Simulation summary

Cr2NbHf2C5 (space group R3m, #160)
functional: r²SCAN
unit-cell edge length a: 3.172 Å
lattice constant c: 37.26 Å

6H-RuBaO3 (space group P63/mmc, #194)
functional: r²SCAN
unit-cell edge length a: 5.716 Å
lattice constant c: 14.00 Å
experimental value: a = 5.71, c = 14 Å (6H, ceramic)

Ni3Si (space group Pm-3m), Fe substituting for Si, 1 in 8
functional: r²SCAN
unit-cell edge length a: 3.471 Å
average nearest-neighbor distance at the 12-coordinate dopant site: 2.474 Å
ΔV_atom/V_atom: 0.610 %

Ba3Au8Sn3 (space group C2/m), Cu substituting for Au (8-fold site), 6.25% Cu
functional: r²SCAN
unit-cell edge length a: 17.70 Å
length of lattice vector b: 4.679 Å
lattice constant c: 10.05 Å
average nearest-neighbor distance at the 8-coordinate dopant site: 2.902 Å
ΔV_atom/V_atom: -0.647 %

Fe4Co2PtNi9 (space group Pmmm)
functional: r²SCAN
unit-cell edge length a: 3.563 Å
length of lattice vector b: 3.583 Å
lattice constant c: 14.10 Å

Ni7Ge (space group P-6m2), Co substituting for Ni (site 1 of 3), 7.14% Co
functional: r²SCAN
unit-cell edge length a: 4.956 Å
lattice constant c: 4.073 Å
average nearest-neighbor distance at the 12-coordinate dopant site: 2.478 Å
ΔV_atom/V_atom: 0.168 %

Zn2Au5Mn (space group Pbam, #55)
functional: r²SCAN
unit-cell edge length a: 5.643 Å
length of lattice vector b: 11.24 Å
lattice constant c: 4.128 Å

Rh2RuZr3 (space group P4/mmm, #123)
functional: r²SCAN
unit-cell edge length a: 3.260 Å
lattice constant c: 9.894 Å

GeSiC3 (space group Cm, #8), Sn-on-C substitution (site 6 of 6), site fraction 1/18
functional: r²SCAN
unit-cell edge length a: 10.61 Å
length of lattice vector b: 2.960 Å
lattice constant c: 7.788 Å
average nearest-neighbor distance at the 3-coordinate dopant site: 2.127 Å
ΔV_atom/V_atom: 8.304 %

2H β-GaSe, Fe-on-Ga substitution, site fraction 1/16
functional: r2SCAN+D3(BJ)
unit-cell edge length a: 3.761 Å
lattice constant c: 16.04 Å
average nearest-neighbor distance at the 4-coordinate dopant site: 2.429 Å
ΔV_atom/V_atom: -0.111 %

PdGeS3 (space group C2/m, #12)
functional: r2SCAN+rVV10
unit-cell edge length a: 14.18 Å
length of lattice vector b: 3.463 Å
lattice constant c: 9.102 Å
lattice angle β of the conventional cell: 106.8 degrees
experimental value: a = 14.217, b = 3.453, c = 9.079 Å (cell quoted from ICSD entry 408505, on the paper's own axes)

wolframite-type MoMgO4, Bi-on-Mo substitution, site fraction 1/4
functional: r²SCAN
unit-cell edge length a: 4.717 Å
length of lattice vector b: 5.746 Å
lattice constant c: 4.990 Å
average nearest-neighbor distance at the 4-coordinate dopant site: 2.054 Å
ΔV_atom/V_atom: 3.567 %

RuCr2 (space group Fd-3m, #227)
functional: r²SCAN
unit-cell edge length a: 6.617 Å

GeAs2Te4 (space group R-3m, #166), Cl-on-Ge substitution, site fraction 1/4
functional: r2SCAN+rVV10
unit-cell edge length a: 4.124 Å
lattice constant c: 38.98 Å
average nearest-neighbor distance at the 6-coordinate dopant site: 3.061 Å
ΔV_atom/V_atom: -1.483 %

Al2BaPo4 (space group I422, #97)
functional: r²SCAN
unit-cell edge length a: 8.854 Å
lattice constant c: 6.895 Å
volumetric mass density: 6.312 g/cc
average nearest-neighbor distance: 2.874 Å
avg. distance from Al to its 4 NNs: 2.735 Å

TiS (space group P63/mmc, #194), B-on-S substitution, site fraction 1/18
functional: r²SCAN
unit-cell edge length a: 3.275 Å
lattice constant c: 6.347 Å
average nearest-neighbor distance at the 6-coordinate dopant site: 2.331 Å
ΔV_atom/V_atom: -0.590 %

Ga2Zn2MgBa (space group P-3m1, #164), Al-on-Zn substitution, site fraction 1/18
functional: r²SCAN
unit-cell edge length a: 4.403 Å
lattice constant c: 7.920 Å
average nearest-neighbor distance at the 3-coordinate dopant site: 2.582 Å
ΔV_atom/V_atom: 0.282 %

AlSc4YN6 (space group C2/m, #12)
functional: r²SCAN
unit-cell edge length a: 10.04 Å
length of lattice vector b: 4.553 Å
lattice constant c: 6.381 Å

SnNiCuAg (space group P21/m, #11)
functional: r²SCAN
unit-cell edge length a: 5.347 Å
length of lattice vector b: 4.345 Å
lattice constant c: 5.530 Å

Gd3SbO7 (space group Cmcm, #63), H-on-O substitution (site 1 of 4), site fraction 1/28
functional: GGA-PBEsol
unit-cell edge length a: 7.425 Å
length of lattice vector b: 10.63 Å
lattice constant c: 7.570 Å
average nearest-neighbor distance at the 4-coordinate dopant site: 2.410 Å
ΔV_atom/V_atom: 0.408 %

Nb2Ta2HfC5 (space group R-3m, #166)
functional: r²SCAN
unit-cell edge length a: 3.187 Å
lattice constant c: 38.94 Å

GaY2Si2 (space group Immm, #71)
functional: r²SCAN
unit-cell edge length a: 4.039 Å
length of lattice vector b: 5.871 Å
lattice constant c: 8.626 Å
volumetric mass density: 4.932 g/cc
average nearest-neighbor distance: 2.688 Å
closest atom–atom distance: 2.394 Å

SrPd2Ga (space group C2/m), Li substituting for Ga (site 2 of 2), 1 in 9
functional: r²SCAN
unit-cell edge length a: 9.888 Å
length of lattice vector b: 5.710 Å
lattice constant c: 8.850 Å
average nearest-neighbor distance at the 6-coordinate dopant site: 2.612 Å
ΔV_atom/V_atom: -0.333 %

ordered Zr0.5Ti0.5O2 (space group Pmn21, #31)
functional: HSE
unit-cell edge length a: 3.127 Å
length of lattice vector b: 9.861 Å
lattice constant c: 5.006 Å
volumetric mass density: 4.369 g/cc
average nearest-neighbor distance: 1.971 Å
avg. distance from Ti to its 6 NNs: 1.988 Å
experimental value: Zr0.5Ti0.5O2 (orthorhombic, Pbcn): density = 5.15 g/cm³ (theoretical density from unit cell)

CoLi2GeS4 (space group Pc, #7)
functional: r²SCAN
unit-cell edge length a: 6.215 Å
length of lattice vector b: 6.517 Å
lattice constant c: 9.991 Å

Zr3Sc2C4 (space group C2/m, #12)
functional: r²SCAN
unit-cell edge length a: 11.09 Å
length of lattice vector b: 3.331 Å
lattice constant c: 8.248 Å
volumetric mass density: 5.211 g/cc
average nearest-neighbor distance: 2.280 Å
lattice angle β of the conventional cell: 120.6 degrees

kotulskite (PdTe) (space group P63/mmc), P substituting for Te, 1 in 16
functional: r²SCAN
unit-cell edge length a: 4.146 Å
lattice constant c: 5.751 Å
average nearest-neighbor distance at the 6-coordinate dopant site: 2.503 Å
ΔV_atom/V_atom: -1.489 %

RhRu4Sc5 (space group P4/mmm, #123)
functional: r²SCAN
unit-cell edge length a: 3.193 Å
lattice constant c: 16.01 Å
volumetric mass density: 7.446 g/cc
average nearest-neighbor distance: 2.756 Å
closest atom–atom distance: 2.735 Å

ScTl2SbTe4 (space group P2/m), Pb substituting for Sb, 1 in 4
functional: r²SCAN
unit-cell edge length a: 7.679 Å
length of lattice vector b: 4.366 Å
lattice constant c: 8.299 Å
average nearest-neighbor distance at the 6-coordinate dopant site: 3.193 Å
ΔV_atom/V_atom: -0.149 %

D019 Co3W, Cd-on-W substitution, site fraction 1/6
functional: GGA-PBEsol
unit-cell edge length a: 5.061 Å
lattice constant c: 4.067 Å
average nearest-neighbor distance at the 12-coordinate dopant site: 2.579 Å
ΔV_atom/V_atom: 1.139 %

ThLi2Cs2Se4 (space group C2/m, #12)
functional: r²SCAN
unit-cell edge length a: 15.95 Å
length of lattice vector b: 4.396 Å
lattice constant c: 8.322 Å

InAgAs2 (space group P-1)
functional: GGA-PBEsol
unit-cell edge length a: 3.643 Å
length of lattice vector b: 4.312 Å
lattice constant c: 6.128 Å
volumetric mass density: 7.123 g/cc
average nearest-neighbor distance: 2.588 Å
avg. distance from Ag to its 6 NNs: 2.736 Å